DFT results

compound & space group & system & functional & cell volume per atom [Å^3/atom] & lab value \\
\hline
W$_{3}$V$_{2}$Nb$_{3}$ & Immm & - & DFT (r2SCAN) & 16.0 & - \\
Mg2CdY3Cu3 & Amm2 & -2.25% biaxial strain in the (001) plane & HISS & 21.1 & - \\
C$_{6}$H$_{8}$Cl$_{2}$N$_{2}$Ni & P2/c & pressure: 6 GPa & r2SCAN+rVV10 & 8.9 & - \\
PdPt3In4 & Im-3m & -0.75% uniaxial strain along [110] & DFT-PBEsol & 17.3 & - \\
In$_{2}$NiIr$_{2}$Ti$_{3}$Si & Amm2 & - & DFT-PBEsol & 15.3 & - \\
double perovskite RuLuBa$_{2}$O$_{6}$ & - & starting from the Fm-3m structure & DFT (r2SCAN) & 14.3 & volume 14.15 Å³/atom (diffraction) \\
ZrSiS & P4/nmm & -1% biaxial strain in the (110) plane & DFT-PBEsol & 16.3 & unstrained ZrSiS (P4/nmm): volume 16.86 Å³/atom (diffraction) \\
U2Cu4Sb5 & I4/mmm & - & PBEsol+D3(BJ) & 19.3 & - \\
PdFe$_{6}$Mn & Pmm2 & - & PET-OMat-S (machine-learned potential) & 12.2 & - \\
CoRuMo & P6$_{3}$/mmc & +1.5% axial strain in the [1$\bar{1}$00] direction & DFT (r2SCAN) & 13.1 & - \\
InCu$_{2}$Zr$_{5}$ & I4/mmm & - & DFT-PBEsol & 19.0 & - \\
Cu3Ti-type SnCu$_{3}$ & - & +2.4% axial strain in the [010] direction & DFT-PBEsol & 14.0 & unstrained SnCu3 (Pmmn): volume 14.05 Å³/atom (diffraction) \\